DFT results

InAuS₃ (C2/c) (-2.4% (100) biaxial strain) was studied in GGA-PBE, where its V/N equals 22 A^3/atom.
Within GGA-PBEsol, Li₂FeP₂S₆ (P312) (+1.5% (0001) biaxial strain) is found to have a largest on-site spin moment of 3.235 μ_B, an E(ε) − E(0) of 3.176 meV per atom and a mean biaxial stress (tension positive) of 1.949 GPa.
Within WC, ZrSiC₂ (R3m) is found to have a V/N of 13 A^3/atom.
In experiments on unstrained WO3 (P21/c), the volume is 13.24 Å³/atom (diffraction). WO₃ (Pm3̄m) (+1% (001) biaxial strain) was studied in PET-OMAD-S (machine-learned potential), where its V/N equals 14 A^3/atom.
Within GGA-PBE, a free-standing 2D crystal of MoO₃ (-1.2% in-plane biaxial strain) is found to have an electron affinity (EA) of 6.9 eV.
Within GGA-PBEsol, HfTi3O8 (Pm) (-2% biaxial strain in the (001) plane) is found to have a V/N of 17 A^3/atom.
Within MACE-MPA-0 (machine-learned potential), Ta₃Te₄ (P6₃/m) is found to have an E_form of -0.3 eV/atom.
Within GGA-PBEsol, PtPdSi (F4̄3m) is found to have an E_form of -0.7 eV/atom.
Sc2InN3 (P-3m1) (at 4.5 GPa) was studied in revPBE, where its harmonic average of the effective mass of holes over crystal directions equals 0.420 m_0.
Experimentally, NaCuO2 (C2/m) has a volume of 11.45 Å³/atom (diffraction). Within r2SCAN meta-GGA, NaCuO₂ (Cmc2₁) is found to have a V/N of 12 A^3/atom.
Within GGA-PBEsol, CsRbNaScF₆ (F4̄3m) is found to have a V/N of 16 A^3/atom.
ScInAlN3 (I4mm) (+2% uniaxial strain along [110]) was studied in PET-OMAD-S (machine-learned potential), where its V/N equals 11 A^3/atom.